DFT results

[MACE-MPA-0 (machine-learned potential)] trigonal ordered Cs0.5Na0.5I (#164) (remark: without LO-TO splitting): highest phonon wavenumber at q = 0 (without LO–TO splitting) = 131 1/cm
[PBEsol] rhombohedral LaBa2SbO6 (#148), +1.5% shear strain between [1-100] and [11-20]: strain energy Es = 0.360 meV per atom, shear stress = 0.555 GPa
[WC] trigonal MoTi2CN2 (#164), +2.4% uniaxial strain along [1-100], other dimensions held: calculated E_gap = 0.0 eV
[PET-OMat-S (machine-learned potential)] Ge2SiN4 (I-42d), -1.2% biaxial strain in the (001) plane: strain energy Es = 2.990 meV per atom, mean in-plane stress σ∥ (positive = tensile) = -3.519 GPa
[B3LYP+D3(BJ)] monoclinic hafnium(IV) silicate (#4), -2% biaxial strain in the (001) plane (remark: doubtful: it includes the strain energy of another functional's geometry): strain energy Es = -3.775 meV per atom
[PBEsol] NiAs-type rhodium monotelluride: cell volume per atom = 19 Å³/atom; vs measured: volume 19.51 Å³/atom (diffraction)
[rev-vdW-DF2] BeSiN2 (P-6m2): ΔHf = -0.3 eV per atom
[PBE] GdNi (Cmcm), -1.2% uniaxial strain along [001]: calculated E_gap = 0.0 eV
[PBE] Ga7P6As (Imm2), -1% uniaxial strain along [100] (remark: doubtful): electron band mass = 0.09 m₀
[LDA] TaHfW2N4 (Pmm2), Pmm2 order with 67% unlike pairs: density of states N(E) averaged over approximately EF ± 0.4 eV = 0.238 states/eV per atom, E − E(Pmm2 order, 44% unlike pairs) = -23.36 meV per atom
[rVV10] monoclinic AlGa2BN4 (#8), at 3 GPa (remark: doubtful): hole effective mass (harmonic mean over directions) = 0.777 m₀
[r2SCAN] monoclinic Mg3Ni4Si3 (#6): density of states N(E) averaged over approximately EF ± 0.2 eV = 0.245 states/eV per atom
[PBEsol] tetragonal HfSeN2S (#119): density of states N(E) averaged over approximately EF ± 0.2 eV = 0.546 states/eV per atom
[PBE] rhombohedral Pt5MnNd3 (#148): cell volume per atom = 21 Å³/atom
[r2SCAN] cubic PbCs2ClF6 (#225): cell volume per atom = 23 Å³/atom
[LDA] anatase hafnium(IV) oxide: total (electronic + ionic) dielectric constant = 12; vs measured: HfO2 (phase not stated): static permittivity 21 (approximate value)
[PBE] monoclinic Al5GaP6 (#8) (remark: doubtful): electron band mass = 0.35 m₀
[MACE-MPA-0+D3(BJ) (machine-learned potential)] hexagonal NbInC2 (#186): ΔHf = 0.6 eV per atom
[r2SCAN] cubic elemental sodium (#229): mass per unit volume = 1.012 g/cm³, mean nearest-neighbor separation = 3.659 Å, unit cell dimension a = 4.225 Å, average of the 8 shortest interatomic distances from the Na site = 3.659 Å; vs measured: density 0.971 g/cm³ (at STP), a = 4.235 Å (bcc)
[PBE] rhombohedral cadmium metastannate (#155), +1.6% biaxial strain in the (11-20) plane, other dimensions held (remark: doubtful): hole effective mass (harmonic mean over directions) = 1.753 m₀
[PBE0@PBE] rhombohedral lithium metaniobate (#161), -3% uniaxial strain along [11-20]: calculated E_gap = 6.1 eV; vs measured: unstrained LiNbO3 (R3c): optical gap 3.8 eV (single crystal, approximate, absorption edge at 330 nm)
[PBEsol] tetragonal Ni3Co3Fe2 (#99): unit cell dimension a = 3.489 Å, lattice constant c = 6.949 Å, mass per unit volume = 9.121 g/cm³, mean nearest-neighbor separation = 2.453 Å
[PBEsol] cubic strontium titanium trioxide (#221), at 6 GPa: unit cell dimension a = 3.857 Å, mass per unit volume = 5.311 g/cm³, mean nearest-neighbor separation = 2.088 Å, minimum first-shell coordination distance d_min of Sr = 2.727 Å, longest Sr bond length in the first coordination shell = 2.727 Å, volume strain εV = -2.983 %; vs measured: SrTiO3 (Pm-3m) at ambient pressure: density 5.123 g/cm³ (298 K); SrTiO3 (perovskite, Pm-3m) at ambient pressure: a = 3.92 Å (cubic perovskite cell)
[PBEsol] Hf2TeSeS2, two-dimensional (2D) nanosheet, +0.5% biaxial strain in its plane: E_vac − E_VBM = 5.5 eV
[PBEsol] rock-salt titanium(IV) carbide: density of states N(E) averaged over approximately EF ± 0.2 eV = 0.151 states/eV per atom, average Fermi velocity = 5.622 10⁵ m/s, G_Hill = 187.8 GPa, aggregate Young's modulus Y (VRH) = 457.4 GPa, elastic constant C11 = 560.9 GPa, elastic constant C12 = 124.5 GPa; vs measured: shear modulus 186 GPa (single crystal, 298 K), Young's modulus 430 GPa (298 K), C11 500 GPa (NaCl structure), C12 113 GPa (cubic, single crystal, 298 K)
[PBEsol] CuAu-ordered GaAs0.5P0.5, -1.5% biaxial strain in the (001) plane: electron band mass = 0.32 m₀
[LDA] monoclinic TiZrSiGe (#6), at 3 GPa: density of states N(E) averaged over approximately EF ± 0.2 eV = 0.267 states/eV per atom
[PBEsol] tetragonal Si4C3Ge (#115): ΔHf = 0.1 eV per atom
[r2SCAN] orthorhombic TaBiCa2O6 (#25): ΔHf = -2.6 eV per atom
[LDA] hexagonal SnCdCa (#189), +3.38% shear strain between [11-20] and [1-100]: mean nearest-neighbor separation = 2.950 Å, minimum first-shell coordination distance d_min of Sn = 2.819 Å, longest Sn bond length in the first coordination shell = 3.201 Å
[PBEsol] rhombohedral Si2CGe (#160): electronic DOS g(EF) = 0.230 states/eV per atom, average Fermi velocity = 8.261 10⁵ m/s
[PET-OMAD-S (machine-learned potential)] tetragonal ordered CdSe0.8Te0.2 (#119): elastic constant C44 = 20.61 GPa, Poisson's ratio (Voigt–Reuss–Hill average) = 0.366, vL (polycrystal) = 3.457 km/s, isotropic aggregate VS = 1.588 km/s, θD^el = 172.8 K